Simulation summary

indium gallium aluminum arsenide (In$_2$Ga$_3$AlAs$_6$) (space group P1) was studied in r2SCAN+rVV10, where its volume equals 24.2 Å³/atom.

mercury cadmium beryllium selenide (HgCdBe$_3$Se$_5$) (space group P2$_1$) was studied in r2SCAN+rVV10, where its volume equals 21.0 Å³/atom.

Within HSE06+D3, PbO (space group Cmcm) is found to have a volume of 21.6 Å³/atom. Measurements on PbO (P4/nmm) find a volume of 19.64 Å³/atom (2 K, diffraction).

Sn$_3$SiO$_5$ (space group Cc) was studied in r2SCAN, where its volume equals 16.9 Å³/atom.

Within r2SCAN, Pt$_6$IrRu$_7$Sc$_{13}$Si (space group P1) is found to have a volume of 16.4 Å³/atom.

Within r2SCAN, WTaNaSi$_4$As$_2$P$_6$ (space group Pmma) is found to have a volume of 20.0 Å³/atom.

Within r2SCAN, KCoB3O6 (space group C2221) is found to have a volume of 14.5 Å³/atom.

Within r2SCAN, ZnSiAs2 (space group P-4m2) is found to have a volume of 21.4 Å³/atom.

Within r2SCAN, KTi3Mo10S26 (space group P-6) is found to have a volume of 24.3 Å³/atom.

intermetallic HfCoCuSn (space group F-43m) was studied in r2SCAN, where its volume equals 15.4 Å³/atom.

Within r2SCAN+rVV10, GeSi$_5$C$_6$ (space group P3m1) is found to have a volume of 10.6 Å³/atom.

barium strontium calcium fluoride (BaSrCa$_2$F$_8$) (space group I4/mmm) was studied in r2SCAN, where its volume equals 15.6 Å³/atom.

Within r2SCAN, Mg4InGa7Te16 (space group P1) is found to have a volume of 33.0 Å³/atom.

Co4Ge (space group P213) was studied in r2SCAN, where its volume equals 11.5 Å³/atom.

lithium lanthanum gold arsenide (LiLa$_4$Au$_2$As$_8$) (space group P1) was studied in r2SCAN, where its volume equals 23.6 Å³/atom.

Ta$_7$Li$_4$PoO$_{22}$ (space group P1) was studied in r2SCANh, where its volume equals 12.2 Å³/atom.

nickel aluminum phosphide (Ni$_7$AlP) (space group Pmmm) was studied in LDA, where its volume equals 10.6 Å³/atom.

RbBa$_2$O$_5$P (space group I4/mcm) was studied in r2SCAN, where its volume equals 17.1 Å³/atom.

Ac49Ru (space group R-3m) was studied in PBEsol, where its volume equals 41.2 Å³/atom.

Within r2SCAN+rVV10, lithium vanadium fluoride (Li$_2$VF$_6$) (space group R-3) is found to have a volume of 10.5 Å³/atom.

Ti27CuC26 (space group Fm-3m) (no spin) was studied in r2SCAN, where its volume equals 10.3 Å³/atom.

Within r2SCAN, cerium palladium hydride (Ce$_3$Pd$_4$H$_{12}$) (space group Im-3m) is found to have a volume of 11.1 Å³/atom.

Within r2SCAN, aluminum protactinium tantalum nitride (AlPa$_2$TaN$_6$) (space group P2$_1$/c) is found to have a volume of 11.8 Å³/atom.

sodium barium oxide (Na$_3$Ba$_4$O$_2$) (space group P4$_2$/mnm) was studied in r2SCAN, where its volume equals 42.1 Å³/atom.

Within r2SCAN, MgZnTe2 (space group I-42d) is found to have a volume of 31.1 Å³/atom.

lanthanum gold antimonide (La$_2$AuSb$_4$) (space group P-4m2) was studied in PBEsol, where its volume equals 28.0 Å³/atom.

Within r2SCAN+rVV10, Sn$_5$Cu$_5$Sc$_4$Na$_2$K (space group P3m1) is found to have a volume of 23.6 Å³/atom.

vanadium sulfide (V$_7$S$_8$) (space group P-1) was studied in r2SCAN, where its volume equals 16.4 Å³/atom.

ilmenite NiTiO3 (space group R-3) was studied in r2SCAN+U, where its volume equals 10.1 Å³/atom. Experimentally, it has a volume of 10.11 Å³/atom (diffraction).

Within r2SCAN, Mo$_2$COS (space group Cmcm) is found to have a volume of 13.7 Å³/atom.

Within r2SCAN+rVV10, intermetallic Mo$_3$Ir$_3$Pd (space group P6$_3$/m) is found to have a volume of 14.6 Å³/atom.

Within r2SCAN, Sc4ZrN5 (space group Cmmm) is found to have a volume of 11.5 Å³/atom.